According to r2SCAN+rVV10, Li5AlSi2O8 (Pc) has a net magnetic moment of 0.00 μB/atom.

At the r²SCAN level, Zr6N (P-31m, No. 162) shows an elongation of the equilibrium shape of 1.13, a flatness of the equilibrium shape of 1, a share of the equilibrium shape on its main form of face of 31.4 %, a mean surface energy of the equilibrium shape of 1.79 J/m², a formation energy of a 5 nm particle of -0.283 eV per atom and a sphericity of the equilibrium shape of 0.96.

At the r2SCAN+rVV10 level, Ti10Cu7S20 (Cm, No. 8) shows a volume of 17.2 Å³/atom.

At the r²SCAN level, 2H-NiBaO3 shows a net magnetic moment of 0.00 μB/atom.

According to r2SCAN+rVV10, talc (Mg3Si4O12H2) (P-1, No. 2) has a net magnetic moment of 0.00 μB/atom.

According to r²SCAN, Sn5Co3Ge(1 1 2) surface (C2/m, No. 12) has a work function of 4.22 eV.

According to r2SCANh, Ti7CrZn8N16 (P1, No. 1) has a formation energy of -1.00 eV/atom.

According to RPBE, the (110) surface of Mg8Zr (I4/mmm) (remark: on (110), nearest to Mg) has a barrier to splitting gaseous H2 in RPBE of 0.827 eV and a transition-state energy for splitting H2 in RPBE of 0.83 eV.

At the r2SCAN+U level, Mo15VY16O48 (P-1, No. 2) shows a volume of 12.3 Å³/atom.

According to r²SCAN, V5SiC2(0 0 1) surface (Immm, No. 71) has a work function of 4.58 eV.

At the PBEsol ΔSCF, scaled to measurement level, CaGd4O7 (P-1) shows an estimated energy of Ce³⁺'s lowest 4f-5d absorption of 2.79 eV.

At the r2SCAN+rVV10 level, MgIn2S4 (Fd-3m) shows a volume of 22.2 Å³/atom. Measurements on it find a volume of 21.80 Å³/atom (diffraction).

At the r²SCAN level, Ga2HgTe2 (R-3m, No. 166) shows a holes' distance to the next band at their edge of 1.18 eV.

At the RPBE level, Ga2Zr(0 1 0) surface (Cmmm, No. 65) shows an adsorption energy of H by RPBE of 0.10 eV, an adsorption energy of OH by RPBE of -0.83 eV and an adsorption energy of H less that of OH by RPBE of 0.94 eV.

At the r²SCAN level, the magnesium interstitial in Al2NiTi3C (Fd-3m, No. 227) shows a binding energy of one added Mg atom of -3.14 eV, a voltage for one added Mg atom of -1.57 V, a volume that one added Mg atom takes up of 8.2 Å³ and a change of the cell's net moment with one Mg atom added of 0.00 μB.

At the r²SCAN level, Zn11Ba(1 0 1) surface (I41/amd, No. 141) shows a surface energy of 1.02 J/m2.

According to r²SCAN, In3ZnSr(1 1 2) surface (I4mm, No. 107) (remark: on the Zn side of (112), C next to Zn, H to In and Zn) has a barrier to splitting adsorbed CH4 in r2SCAN of 1.89 eV, a barrier to splitting gaseous CH4 in r2SCAN of 1.715 eV and a transition-state energy for splitting CH4 in r2SCAN of 1.71 eV.

According to r²SCAN, the neutral selenium vacancy in ordered ZnTe0.2Se0.8 (I-4m2, No. 119) has a change of the net moment by a vacancy of 0.00 μB.

According to r²SCAN, double perovskite NbScSr2O6(0 1 0) surface (P21/c, No. 14) has a surface energy of 1.32 J/m2.

At the r2SCAN+rVV10 level, In32TcAs7P24 (P1, No. 1) (remark: the magnetic order is undecided) shows a net magnetic moment of 0.00 μB/atom.

At the r²SCAN level, Ag17Pt9Si(0001) surface (R3m, No. 160) shows a surface energy of 1.00 J/m2.

According to r²SCAN, TbTiPH (P4/nmm) (remark: 4f moments left out; the magnetic order is undecided) has a net magnetic moment of 0.00 μB/atom.

At the r²SCAN level, GaPtLa (Pnma, No. 62) shows a bulk modulus of 100 GPa.

According to r2SCAN+rVV10, PdTa2Se5 (Cmcm, No. 63) has an elongation of the equilibrium shape of 1.33, a flatness of the equilibrium shape of 3.07, a share of the equilibrium shape on its main form of face of 56 %, a mean surface energy of the equilibrium shape of 0.36 J/m², a formation energy of a 5 nm particle of -0.706 eV per atom and a sphericity of the equilibrium shape of 0.72.